Simulation summary

compound  symmetry  case  method  remark  result  expt.
lead(II) selenide  Fm-3m  at 4 GPa  DFT-r2SCAN  -  incompressibility 69 GPa  PbSe (Fm-3m) at ambient pressure: bulk modulus 54.1 GPa (298 K)
Hf2W2AlC3  P-3m1  -1.5% biaxial strain in the (0001) plane  DFT-r2SCAN  -  cell volume per atom 13 Å³/atom  -
ordered Ba0.5Ca0.5ZrO3  I-42m  -  DFT-PBEsol  -  electron effective mass 1.04 m_0  -
ordered Mg0.5Zn0.5O  P4/mmm  -1% uniaxial strain along [100]  LDA (VWN)  -  electron effective mass 0.26 m_0  -
BaCu2As2  I4/mmm  -  RPBE  -  cell volume per atom 22 Å³/atom  -
HfSiN2O  P21  -  DFT-r2SCAN  without LO-TO splitting  highest Γ-point phonon frequency 972 cm^-1  -
PtZnSe2  C2/m  -  PET-MAD-S 1.6 (machine-learned potential)  -  incompressibility 54 GPa  -
ZrSi5N8  I-4  -  DFT-PBEsol  -  electron effective mass 1.01 m_0  -
ordered Mo0.5W0.5O3  P4/mmm  +0.5% biaxial strain in the (001) plane  DFT-PBEsol  without LO-TO splitting  highest Γ-point phonon frequency 967 cm^-1  -
ordered Hf0.5Ti0.5O2  I-4m2  +1.2% biaxial strain in the (001) plane  GW (G0W0 from PBE)  -  calculated VBM–CBM gap 3.8 eV  Hf0.5Ti0.5O2 (orthorhombic, Pbcn): optical gap 3.42 eV (film, annealed, indirect allowed transition, XPS Hf:Ti 0.38:0.62, optical absorption)
indium(III) antimonide  P63mc  on the lattice of GaSb  BLYP  -  incompressibility 68 GPa  unstrained InSb (F-43m): bulk modulus 46.6 GPa (300 K, from measured elastic constants)
SrNi2O4  Pnma  -  DFT-r2SCAN  -  largest local spin magnetic moment μ_spin 1.110 μ_B  -
CuGaO2  Cmc21  at 2.5 GPa  DFT-PBEsol  -  cell parameter a 3.145 Å; b-axis length 5.844 Å; lattice parameter c 9.694 Å; ρ 6.161 g cm⁻³; average distance from each atom to its closest neighbor 1.868 Å; min. O–1NN distance 1.825 Å  CuGaO2 (R-3m) at ambient pressure: density 6.034 g/cm³ (X-ray)
InB2N2P  P3m1  -  DFT-PBE  doubtful: the cell is unstable against strain in DFT  elastic stiffness c11 -33.16 GPa; elastic stiffness c12 387.2 GPa; elastic stiffness c13 88.99 GPa; elastic stiffness c33 430.3 GPa; elastic stiffness c44 70.55 GPa  -
L12 PtAu3  -  +1% uniaxial strain along [111]  DFT-r2SCAN  -  cell parameter a 4.080 Å; ρ 19.22 g cm⁻³; average distance from each atom to its closest neighbor 2.872 Å; min. Pt–1NN distance 2.872 Å; longest Pt–neighbour distance in the first coordination sphere 2.899 Å; mean transverse normal strain -0.399 %  -
GeBi2Te4  -  two-dimensional (2D) nanosheet, +6% biaxial strain in its plane  DFT-PBE  doubtful  vacuum work function 4.9 eV  -
IGZO  R3m  +1.5% uniaxial strain along [1-100]  DFT-PBE  -  cell volume per atom 12 Å³/atom  -
InGa2As3  Imm2  at 2 GPa  DFT-PBEsol  doubtful: the gap is so narrow that the bands may be inverted  electron effective mass 0.02 m_0  -
monoclinic WO3  P21/c  +2% biaxial strain in the (001) plane  DFT-PBEsol  -  calculated smallest direct gap 1.223 eV  unstrained WO3 (P21/c): smallest direct gap 3.5 eV (direct optical gap, photoelectrochemical)
Zr3Nb2Cr3N8  Pm  -  MACE-MPA-0 (machine-learned potential)  -  formation enthalpy -1.0 eV per atom  -
AlB5N6  P31m  -  DFT-r2SCAN  doubtful: it includes the strain energy of another functional's geometry  formation enthalpy -1.3 eV per atom  -
BiSbTe3  C2/m  -  r2SCAN+D3(BJ)  doubtful  density of electronic states g(E) within roughly 0.2 eV on either side of the Fermi level 0.034 states/eV per atom  -
Pr2MnN2Cl2  I4/mmm  -  MACE-MPA-0 (machine-learned potential)  -  formation enthalpy -1.5 eV per atom  -
antimony arsenide  R3m  +3% shear strain between [11-20] and [0001]  DFT-r2SCAN  without LO-TO splitting  highest Γ-point phonon frequency 197 cm^-1  -
KLaZr2O6  I-42m  +2.4% biaxial strain in the (001) plane  DFT-PBEsol  -  harmonic average of the effective mass of holes over crystal directions 1.327 m_0; energy relative to the unstrained structure 13.15 meV atom⁻¹; average in-plane stress (tensile positive) 6.444 GPa  -
1T-hafnium disulphide  -  -  GW (G0W0 from PBE)  -  calculated VBM–CBM gap 1.8 eV  band gap 1.96 eV (n-type)
Ce3ZrO8  C2/m  at 10 GPa  DFT-PBEsol  -  cell parameter a 12.24 Å; b-axis length 3.716 Å; lattice parameter c 6.417 Å; ρ 7.386 g cm⁻³; average distance from each atom to its closest neighbor 2.224 Å; min. Zr–1NN distance 2.177 Å  -
ordered Mg0.125Zn0.875O  C2/m  -0.5% biaxial strain in the (001) plane  PET-OMAD-S (machine-learned potential)  -  energy relative to the unstrained structure 0.434 meV atom⁻¹; average in-plane stress (tensile positive) -1.425 GPa  -
CaZn5O6  P-4m2  -  HSE06@PBE  -  calculated smallest direct gap 2.659 eV  -
Sc2H3P3O9  P63/m  +3.6% biaxial strain in the (0001) plane  r2SCAN+D3(BJ)-ATM  -  cell volume per atom 14 Å³/atom  unstrained Sc2H3P3O9 (P63/m): volume 13.52 Å³/atom (293 K, diffraction)
HfZrTi2Se8  Pmm2  +3.6% shear strain between [100] and [010]  PBE+D3(BJ)  -  calculated VBM–CBM gap 0.0 eV  -
Fe3Co2Ni  P4/mmm  -  optB88-vdW  doubtful: it includes the strain energy of another functional's geometry  formation enthalpy 0.0 eV per atom  -